DFT results

Task: estimate the DFT (r2SCAN) result for cubic strontium titanium trioxide (remark: without LO-TO splitting).
Answer: top optical phonon 535 cm-1
As measured, it has a highest zone-centre phonon of 546 cm⁻¹ (cubic perovskite, earlier experimental reports).

Q: What does DFT (r2SCAN) give for orthorhombic AuInSn (No. 38)?
A: The density of states within about 0.4 eV of the Fermi level is 0.354 states/eV per atom.

Q: What does PET-OMat-S (machine-learned potential) give for cubic MoNi2Cu (No. 225)?
A: The energy of formation is 0.09 eV/atom.

Task: estimate the rev-vdW-DF2 result for orthorhombic NbWMoSi6 (No. 42).
Answer: density of states within about 0.2 eV of the Fermi level 0.293 states/eV per atom

Q: What does DFT-PBE give for La2Au4CdGe (R-3m) (remark: doubtful: the k-mesh, or the interpolation on it, may be too coarse)?
A: The density of states within about 0.2 eV of the Fermi level is 0.465 states/eV per atom.

Q: What does DFT (r2SCAN) give for monoclinic NaCuH2Se2 (No. 5) (remark: doubtful: it relaxed to a cell whose proportions differ from the given one's by over 8%)?
A: The lowest optical phonon at the zone centre (negative if imaginary) is 58.42 cm⁻¹.

Q: What does DFT-PBE give for cubic V6PdSi (No. 200)?
A: The energy of formation is -0.28 eV/atom.

Task: estimate the DFT-PBEsol result for RbNaO (P4/nmm) (at 6 GPa).
Answer: calculated smallest direct gap 1.804 eV